{"compound": "tetragonal Sr2BaBN3", "space_group": "#123", "method": "MACE-MPA-0 (machine-learned potential)", "volume [Å³ per atom]": 19.2}
{"compound": "tetragonal CoCuAuNi2", "space_group": "#99", "method": "EAM (force field)", "volume [Å³ per atom]": 12.5}
{"compound": "rhombohedral Ta5C3As2", "space_group": "#166", "method": "PBEsol", "volume [Å³ per atom]": 13.3}
{"compound": "Rb4NaH5", "space_group": "R-3m", "method": "SevenNet-0 (machine-learned potential)", "volume [Å³ per atom]": 25.1}
{"compound": "tetragonal Ti2Nb3Ru5", "space_group": "#123", "system": "pressurized to 10 GPa", "method": "PET-MAD-S 1.6 (machine-learned potential)", "volume [Å³ per atom]": 14.7}
{"compound": "CoCu3", "space_group": "P4/nmm", "method": "SevenNet-0 (machine-learned potential)", "volume [Å³ per atom]": 11.6}
{"compound": "tetragonal VRhAu", "space_group": "#107", "method": "r2SCAN", "volume [Å³ per atom]": 14.9}
{"compound": "rhombohedral ZrSi4C5", "space_group": "#160", "method": "r2SCAN", "volume [Å³ per atom]": 11.5}
{"compound": "monoclinic VPtSe3Te", "space_group": "#8", "method": "r2SCAN+D3(BJ)", "volume [Å³ per atom]": 22.2}
{"compound": "Pt7Pb", "space_group": "Fm-3m", "system": "+1% biaxial strain in the (110) plane", "method": "EAM (force field)", "volume [Å³ per atom]": 16.7}
{"compound": "tetragonal TaO2 (tantalum dioxide)", "space_group": "#88", "method": "PET-OMat-S (machine-learned potential)", "volume [Å³ per atom]": 12.0, "observed": "volume = 11.31 Å³/atom (diffraction)"}
{"compound": "tetragonal ZrAuIn", "space_group": "#111", "method": "PET-OMAD-S (machine-learned potential)", "volume [Å³ per atom]": 22.8}
{"compound": "rhombohedral antimony", "method": "r2SCAN+D3(BJ)", "volume [Å³ per atom]": 30.5, "observed": "volume = 29.96 Å³/atom (4 K, diffraction)"}
{"compound": "Cr4Zn2CAs", "space_group": "P-3m1", "method": "HSE06", "remark": "doubtful: the cell isn't fully relaxed", "volume [Å³ per atom]": 14.3}
{"compound": "triclinic InTeF", "space_group": "#2", "method": "rev-vdW-DF2", "volume [Å³ per atom]": 25.3}
{"compound": "orthorhombic MnFe5Pt2", "space_group": "#47", "method": "PBEsol", "volume [Å³ per atom]": 12.6}
{"compound": "trigonal V2C (divanadium carbide)", "space_group": "#164", "method": "PBEsol", "volume [Å³ per atom]": 10.6, "observed": "V2C (Pbcn): volume = 10.99 Å³/atom (diffraction)"}
{"compound": "tetragonal Ti4CoPt", "space_group": "#123", "method": "r2SCAN", "volume [Å³ per atom]": 15.2}
{"compound": "tetragonal GaAlS2", "space_group": "#140", "method": "PBEsol", "volume [Å³ per atom]": 19.8}
{"compound": "orthorhombic Mg4Sn3", "space_group": "#71", "system": "pressurized to 2 GPa", "method": "PET-OMat-S (machine-learned potential)", "volume [Å³ per atom]": 22.8}
{"compound": "cubic KHgF3", "space_group": "#221", "method": "PET-MAD-S 1.6 (machine-learned potential)", "volume [Å³ per atom]": 18.4, "observed": "KHgF3 (Cmmm): volume = 17.15 Å³/atom (diffraction)"}
{"compound": "monoclinic BaNa2GeSSe3", "space_group": "#8", "system": "(001) biaxial strain, ε = +1%", "method": "r2SCAN", "volume [Å³ per atom]": 27.3}
{"compound": "monoclinic W3CrO12", "space_group": "#8", "method": "PET-OMat-S (machine-learned potential)", "volume [Å³ per atom]": 14.1}
{"compound": "rhombohedral In3GaAl3P7", "space_group": "#160", "method": "HSE06", "volume [Å³ per atom]": 22.6}
{"compound": "SnSiO3", "space_group": "Cmcm", "method": "r2SCAN", "volume [Å³ per atom]": 11.7}
{"compound": "trigonal Cu2TiN2", "space_group": "#164", "method": "SevenNet-0 (machine-learned potential)", "volume [Å³ per atom]": 10.4}
{"compound": "TaNiPt", "space_group": "C2/m", "system": "+1% biaxial strain in the (001) plane", "method": "PBEsol", "volume [Å³ per atom]": 14.7}
{"compound": "Sc3HfAg4", "space_group": "P4/mmm", "method": "r2SCAN+SOC", "volume [Å³ per atom]": 19.8}
{"compound": "tetragonal WRu3CoSi5", "space_group": "#99", "system": "(001) biaxial strain, ε = -1.2%", "method": "PET-OMat-S (machine-learned potential)", "volume [Å³ per atom]": 12.4}
{"compound": "Zr2MnIr2CuAl2", "space_group": "Fmm2", "system": "+1.5% biaxial strain in the (100) plane", "method": "r2SCAN", "volume [Å³ per atom]": 15.4}
{"compound": "Ir7Ga", "space_group": "Fm-3m", "method": "PBEsol", "volume [Å³ per atom]": 14.1}
{"compound": "monoclinic CrPd3Au", "space_group": "#15", "system": "AFM, alternating (001) planes", "method": "PBEsol", "volume [Å³ per atom]": 14.8}